At the HSE level, the point defect Zn(Cd) (next to 4 Te) in Hg2Cd3STe4 in No. 1 (1/9 substitution) shows a calculated max. energy gap near EF of 0.794 eV and a calculated E_gap (HOMO-LUMO) of 0.794 eV.
According to HISS, GaIn2Se2S in No. 156 has a calculated max. energy gap near EF of 1.268 eV and a calculated E_gap (HOMO-LUMO) of 1.268 eV.
At the HISS level, the point defect In(Ag) in orthorhombic silver aluminate (1/8 substitution) shows a calculated max. energy gap near EF of 2.111 eV and a calculated E_gap (HOMO-LUMO) of 2.111 eV. Experiment gives undoped AgAlO2 (Pna21) a band gap of 2.83 eV.
According to HSE, In2PSb in No. 1 has a calculated max. energy gap near EF of 0.545 eV and a calculated E_gap (HOMO-LUMO) of 0.545 eV.
According to r2SCAN+rVV10, the point defect Cl(I) (site 1 of 2) in CoI3 in No. 12 (1/24 substitution) has a calculated max. energy gap near EF of 0.871 eV and a calculated E_gap (HOMO-LUMO) of 0.871 eV.
According to r²SCAN, the neutral point defect Zn(i) in Zn3MgS2Se2 in No. 156 (supercell of 64 atoms) has a calculated max. energy gap near EF of 0.695 eV and a calculated E_gap (HOMO-LUMO) of 0.228 eV.
At the HSE level, the point defect Te(Cu) in stannite-type copper zinc germanium sulfide (1/8 substitution) shows a calculated max. energy gap near EF of 0.406 eV and a calculated E_gap (HOMO-LUMO) of 0.000 eV. When undoped Cu2ZnGeS4 (stannite, I-42m) is measured, the band gap is 2.25 eV (300 K, direct).
According to HSE, the point defect Nb(V) in VCaO2 in No. 12 (1/8 substitution) (remark: doubtful: a hybrid seldom loses a moment, so this one has probably kept a false state from its start) has a calculated max. energy gap near EF of 1.281 eV, a calculated E_gap (HOMO-LUMO) of 1.281 eV, a total magnetization of the cell of 0.000 Bohr magnetons and a maximum site-projected spin moment of 2.549 Bohr magnetons.
At the r2SCANh level, Ag substituting for Nb in Mg3Nb6O11 in P-3m1 (1 in 12) shows a calculated max. energy gap near EF of 0.737 eV and a calculated E_gap (HOMO-LUMO) of 0.737 eV.
According to AK13, AlGa6Sb7 in No. 8 has a calculated max. energy gap near EF of 0.707 eV and a calculated E_gap (HOMO-LUMO) of 0.707 eV.
At the rVV10 level, Sb substituting for Ge in Ge2As2Te5 in P-3m1 (1 in 8) shows a calculated max. energy gap near EF of 0.241 eV and a calculated E_gap (HOMO-LUMO) of 0.000 eV.
At the HSE06+D3(BJ) level, the point defect N(O) in TeOF2 in No. 29 (x_N = 25%) (remark: doubtful) shows a calculated max. energy gap near EF of 1.940 eV.
According to HSE, a neutral N vacancy (site 3 of 5) in CsSrN9 in C2/c (44-atom cell) has a calculated max. energy gap near EF of 3.168 eV, a calculated E_gap (HOMO-LUMO) of 1.992 eV, a total magnetization of the cell of 1 Bohr magnetons and a maximum site-projected spin moment of 0.172 Bohr magnetons.
At the HSE06+D3(BJ) level, the point defect S(O) (next to 1 Se and 2 V) in H2VSeO5 in No. 2 (1/20 substitution) (remark: doubtful) shows a calculated max. energy gap near EF of 3.287 eV.
At the HSE level, the point defect Al(Ga) (next to 2 As and 2 Sb) in Ga4AsSb3 in No. 115 (1/16 substitution) shows a calculated max. energy gap near EF of 0.737 eV and a calculated E_gap (HOMO-LUMO) of 0.737 eV. In experiments on undoped GaAs0.25Sb0.75 (alloy, F-43m), the band gap is 0.68 eV (polycrystal, 300 K, optical).
According to optB88-vdW, Hg substituting for Cu in MgCu2SiSe4 in Pmn21 (1 in 8) has a calculated max. energy gap near EF of 0.596 eV and a calculated E_gap (HOMO-LUMO) of 0.000 eV.